Simulation summary

[r²SCAN] CoSSn in Pmn2₁: average Bader volume of Co = 11.6 Å^3, average Bader volume of Sn = 20.1 Å^3, average Bader volume of S = 18.3 Å^3
[r²SCAN] BiCaO₃ in C2/m: electron occupation of the 6s subshell per bismuth atom = 1.4, mean energy of the filled bismuth 6s states measured from the valence band edge = -8.89 eV, electron occupation of the 6p subshell per bismuth atom = 1.2, mean energy of the filled bismuth 6p states measured from the valence band edge = -4.59 eV, electron occupation of the 2p subshell per oxygen atom = 5.1, mean energy of the filled oxygen 2p states measured from the valence band edge = -2.86 eV
[r²SCAN shifted to the HSE06 gap] Ba2B2O5 in P21/c: refractive index in the long-wavelength limit = 1.67, optical dielectric constant = 2.80, refractive index at 589 nm = 1.69, optical anisotropy Δn in the long-wavelength limit = 0.057, Δn at 589 nm = 0.060, Abbe number Vd = 58
[r²SCAN] BaPt₅ in P6/mmm: Ba 5d projected DOS at the Fermi level (states/eV per Ba atom) = 0.081, Pt 5d projected DOS at the Fermi level (states/eV per Pt atom) = 0.51
[r²SCAN] B₄FeYb in Pbam: Yb-site μ_spin magnitude (incl. SOC) = 0.21 Bohr magnetons, Fe-site μ_spin magnitude (incl. SOC) = 1.36 Bohr magnetons
[HSE] KCaI3 in Cmcm: calculated smallest direct gap = 4.77 eV, bandgap calculated with spin–orbit coupling (SOC) = 4.31 eV, calculated direct band gap with SOC = 4.45 eV
[r²SCAN] sternbergite (AgFe₂S₃): mean net atomic charge of Ag from Bader analysis = 0.50 e, mean net atomic charge of Fe from Bader analysis = 1.07 e, mean net atomic charge of S from Bader analysis = -0.88 e
[r²SCAN+U shifted to the HSE06 gap] MnNaO₇P₂ in P2₁: refractive index in the long-wavelength limit = 1.70, optical dielectric constant = 2.91, refractive index at 589 nm = 1.75, optical anisotropy Δn in the long-wavelength limit = 0.075, Δn at 589 nm = 0.094, Abbe number Vd = 18
[r²SCAN+rVV10] H₂₇N₈Na₂P₃ in P2₁/m: V/N = 9.4 Å^3/atom; vs experiment: volume 10.16 Å³/atom (123 K, diffraction)
[r²SCAN] NbPdAu in I4mm: color coordinate L* = 83, a* = 1, CIELAB b* = 11, CIE 1976 a,b chroma = 11
[r²SCAN] Ag₂F₁₁La in Ibam: V/N = 16.3 Å^3/atom
[r²SCAN] InRu₂Sc in P4/mmm: reflectance (λ = 450 nm) = 45 %, reflectance (λ = 550 nm) = 40 %, reflectance (λ = 633 nm) = 37 %, reflectance (λ = 650 nm) = 38 %
[r²SCAN+U] FeO₉Rh₂Sr₄ in P321: first-neighbor distance r(Rh–O) = 1.98 Å, first-neighbor distance r(Fe–O) = 2.05 Å, first-neighbor distance r(Sr–O) = 2.41 Å
[r²SCAN] Co5Ni4 in I4/mmm: color coordinate L* = 83, a* = 1, CIELAB b* = 0.00, CIE 1976 a,b chroma = 1
[r²SCAN+U] CuNi₃O₆ in Cmmm: electron occupation of the 3d subshell per copper atom = 9.2, EF-referenced center of mass of the occupied Cu 3d partial DOS = -3.51 eV, electron occupation of the 3d subshell per nickel atom = 8.1, EF-referenced center of mass of the occupied Ni 3d partial DOS = -3.59 eV, electron occupation of the 2p subshell per oxygen atom = 4.9, EF-referenced center of mass of the occupied O 2p partial DOS = -3.86 eV
[r²SCAN+U] double perovskite Ba₂MoNiO₆: calculated band gap Eg = 2.76 eV
[HSE] strontium nitride bromide (Sr₂NBr) in P6₃/mmc: calculated smallest direct gap = 3.05 eV, bandgap calculated with spin–orbit coupling (SOC) = 2.96 eV
[HSE] Cs₂F₆IrTl in Fm-3m: calculated smallest direct gap = 4.22 eV, bandgap calculated with spin–orbit coupling (SOC) = 3.61 eV, calculated direct band gap with SOC = 3.64 eV
[r²SCAN] MgRu₂Si in Cmcm: average Bader volume of Mg = 5.2 Å^3, average Bader volume of Ru = 20.4 Å^3, average Bader volume of Si = 10.6 Å^3
[r²SCAN+rVV10] C₁₈H₁₀F₂N₂O₄ in P-1: ΔEf = -0.26 eV/atom
[r²SCAN] Ag₄AuLa₅ in P4/mmm: imaginary part of the interband dielectric function at 3 eV = 6.3, imaginary part of the interband dielectric function at 5 eV = 6.4
[r²SCAN] Ga₃Hf₂ in P4/m: electron occupation of the 5d subshell per hafnium atom = 3.2, EF-referenced center of mass of the occupied Hf 5d partial DOS = -2.24 eV, electron occupation of the 4s subshell per gallium atom = 1.0, EF-referenced center of mass of the occupied Ga 4s partial DOS = -6.66 eV, electron occupation of the 4p subshell per gallium atom = 2.1, EF-referenced center of mass of the occupied Ga 4p partial DOS = -3.35 eV
[r²SCAN] LaYPt2Si2 in P-3m1: width of the hyperbolic frequency range = 0.00 eV, ⟨ε2^inter⟩ (800–2500 nm) = 33
[r²SCAN+rVV10] GaOF in Pmmn: modulus of rigidity = 55.7 GPa, Young's modulus of elasticity = 136 GPa, Poisson's ratio ν = 0.22, mass per unit volume = 5.46 g/cm³, B = 55.5 GPa, universal elastic anisotropy (AU) = 3.2
[r²SCAN] Ru3Al2Si in Cmmm: V/N = 12.9 Å^3/atom
[r²SCAN] Au₂Y in I4/mmm: ρλ along the worst axis = 17.1 ×10⁻¹⁶ Ω m²
[r²SCAN] BaB5O7F3 in Cmc21: main component Vzz of the EFG tensor at Ba = 8.26 ×10²¹ V/m², electric field gradient asymmetry η at the barium nucleus = 0.14, size of the Ba NMR quadrupolar coupling CQ = 47.2 MHz, highest Ba NQR frequency = 23.7 MHz
[r²SCAN] Ca3Pd4Si4 in I-43m: color coordinate L* = 78, a* = -4, CIELAB b* = 12, CIE 1976 a,b chroma = 12
[r²SCAN+rVV10 shifted to the HSE06 gap] CuC₈H₁₆S₄I in I4: photon energy at which the direct absorption coefficient reaches 1 μm⁻¹ = 4.04 eV, calculated absorption onset energy minus bandgap = 0.13 eV, photon energy at which the direct absorption coefficient reaches 10 μm⁻¹ = 5.41 eV, direct-transition absorption coefficient α(589 nm) = 0.00 per μm, maximum theoretical PV efficiency for a 0.5-micrometer-thick absorber (direct absorption only) = 0.0 %
[r²SCAN] Si₅Sr₃ in Cmcm: ε′(633 nm) = 6.8, imaginary part of the dielectric function at 633 nm = 10
[r²SCAN] As₃Hf₃Ti₂ in P6₃/mcm: ΔEf = -0.95 eV/atom
[r²SCAN] Heusler Pd2HfAl in Fm-3m: optical absorption per unit volume of a small spherical particle in water between 400 and 700 nm = 22 μm²/μm³, optical absorption per unit volume of a small spherical particle in water between 700 and 1350 nm = 6.2 μm²/μm³